Task: estimate the GGA-PBEsol result for GaB$_{5}$As$_{6}$ (Pmm2) (-1% uniaxial strain along [001]).
Answer: strain energy E$_{s}$ 1.009 meV atom⁻¹ and σ$_{uniaxial}$ (tensile > 0) -1.985 GPa

Q: What does GGA-PBE give for MgZn2-type ScFe$_{2}$?
A: The atomic volume is 14 Å^3/atom.
Experiment gives ScFe2 (Fd-3m) a volume of 14.53 Å³/atom (diffraction).

Task: estimate the GGA-PBEsol result for AlB2-type NbB$_{2}$.
Answer: density of electronic states g(E) within roughly 0.2 eV on either side of the Fermi level 0.333 states/eV per atom and mean Fermi velocity ⟨v$_{F}$⟩ 8.340 10⁵ m/s

Task: estimate the GGA-PBE result for CoAl (R$\bar{3}$m) (spins alternating (0001) planes).
Answer: atomic volume 12 Å^3/atom

Q: What does GGA-PBE give for Ni$_{2}$GaAl (P4/mmm) (+2% biaxial strain in the (110) plane)?
A: The calculated bandgap energy is 0.0 eV.

Q: What does r²SCAN give for RbScTi2O6 (I-42m) (at 10 GPa)?
A: The calculated minimum vertical band gap is 2.474 eV.

Task: estimate the HSE06@PBE result for MgAg$_{2}$SiS$_{4}$ (I$\bar{4}$) (+4.5% biaxial strain in the (001) plane, other dimensions held).
Answer: calculated bandgap energy 2.6 eV

Task: estimate the PET-OMAD-S (machine-learned potential) result for Ge2Si3 (C2/m) (+2.4% biaxial strain in the (001) plane, other dimensions held).
Answer: strain energy E$_{s}$ 13.10 meV atom⁻¹ and mean in-plane stress (negative in compression) 3.962 GPa

Task: estimate the GGA-PBEsol result for CdTaVO$_{6}$ (P$\bar{1}$) (P-1 order with 33% unlike pairs).
Answer: atomic volume 13 Å^3/atom

Task: estimate the r²SCAN result for V$_{2}$S$_{5}$ (Cmmm) (at 1.5 GPa).
Answer: total magnetic moment per atom 0.0 Bohr magnetons per atom

Q: What does MS2 give for GeCSi$_{2}$O$_{8}$ (C2)?
A: The electron effective mass m* is 0.59 m_e.

Task: estimate the Tersoff (force field) result for GeSi3 (P-4m2) (+3.6% biaxial strain in the (100) plane) (remark: without LO-TO splitting).
Answer: highest-frequency Γ mode without LO–TO splitting 495 1/cm
Measurements on Si0.75Ge0.25 (diamond-type random alloy, Fd-3m) find a highest zone-centre phonon of 502 cm⁻¹ (film, 300 K, Raman scattering).

Task: estimate the GGA-PBEsol result for TaVN2 (P-6).
Answer: atomic volume 10 Å^3/atom

Q: What does GGA-PBE give for CrMoN2 (P-3m1) (P-3m1 order with 25% unlike pairs) (remark: doubtful: it includes the strain energy of another functional's geometry)?
A: The total energy with respect to the Cm-ordered phase is -8.261 meV atom⁻¹.

Q: What does GGA-PBEsol give for Ni$_{2}$GeSi (P2$_{1}$/m) (at 5 GPa)?
A: The density of electronic states g(E) within roughly 0.2 eV on either side of the Fermi level is 0.275 states/eV per atom.

Task: estimate the HSE06@PBE result for MgZnO$_{2}$ (P3m1) (-1.5% uniaxial strain along [0001]).
Answer: calculated bandgap energy 3.6 eV
In experiments on MgZnO2 (alloy, P63mc), the band gap is 4.5 eV (film).